{"compound": "orthorhombic Al2NiTi", "space_group": "Cmcm, no. 63", "method": "DFT-HSE06", "remark": "doubtful: the average over energy may be far from the value at the Fermi level itself, and can even change the other way", "average DOS within approximately ±0.2 eV of the Fermi level [states/eV per atom]": 0.347}
{"compound": "AgCNS", "space_group": "R3m", "system": "+1% uniaxial strain along [1-100]", "method": "r2SCAN+SOC", "mean atomic volume [Å3/atom]": 22.7, "experiment": "unstrained AgCNS (C2/c): volume = 17.71 Å³/atom (diffraction)"}
{"compound": "greenockite (CdS)", "system": "-1.5% [1-100] uniaxial strain", "method": "PET-OMat-S (machine-learned potential)", "orientation-averaged phonon thermal conductivity at room temperature [W/m-K]": 14.53, "basal-plane (⊥ c) lattice thermal conductivity at room temperature [W/m-K]": 13.90, "lattice contribution to the c-axis thermal conductivity at room temperature [W/m-K]": 15.78, "κ_l,avg (300 K, no isotope scattering) [W/m-K]": 15.23, "experiment": "unstrained CdS (P63mc): thermal conductivity = 16 W/(m K) (300 K), thermal conductivity = 20 W/(m K) (along c, 300 K); unstrained CdS (greenockite, P63mc): thermal conductivity = 14 W/(m K) (in the basal plane)"}
{"compound": "rhombohedral CsScSeTe", "space_group": "R3m, no. 160", "method": "DFT-PBEsol", "K_0 [GPa]": 37}
{"compound": "monoclinic Ba3CdSb4Zn", "space_group": "Cm, no. 8", "method": "DFT-r2SCAN", "highest zone-center phonon frequency of the computed cell [1/cm]": 179.8, "energy relative to the composition-weighted average of Ba3Zn2Sb4 and Ba3Cd2Sb4 in their C2/m forms [meV per atom]": 6.143}
{"compound": "B2 AlRh", "space_group": "Pm-3m, no. 221", "system": "-2% [110] uniaxial strain", "method": "LDA (VWN)", "average DOS within approximately ±0.2 eV of the Fermi level [states/eV per atom]": 0.318, "mean carrier speed at the Fermi energy [10⁵ m/s]": 5.186}
{"compound": "Ca4PBiBr2", "space_group": "P2/m", "method": "DFT-PBEsol", "transverse wave speed c_T in a polycrystalline solid [km s⁻¹]": 2.090, "Debye characteristic temperature from elastic data [K]": 225.3}
{"compound": "tetragonal Ba3Ga2O6", "space_group": "I4/mmm, no. 139", "system": "same cell size and shape as Sr3Ga2O6", "method": "DFT-HSE06", "remark": "without LO-TO splitting", "highest-frequency Γ mode without LO–TO splitting [1/cm]": 701}
{"compound": "tetragonal ordered ZnS0.6Te0.4", "space_group": "I-4m2, no. 119", "method": "DFT-r2SCAN", "calculated E_g [eV]": 1.60}
{"compound": "monoclinic Pd4PtTa", "space_group": "P2/m, no. 10", "method": "r2SCAN+rVV10", "average DOS within approximately ±0.4 eV of the Fermi level [states/eV per atom]": 0.551}
{"compound": "tetragonal CaNPt", "space_group": "P4/mmm, no. 123", "method": "r2SCAN+D3(BJ)-ATM+SOC", "mean atomic volume [Å3/atom]": 16.3}
{"compound": "triclinic Na2Nb5O16Ta", "space_group": "P1, no. 1", "method": "DFT (LDA)", "remark": "doubtful: it includes the strain energy of another functional's geometry", "formation energy per atom [eV/atom]": -3.04}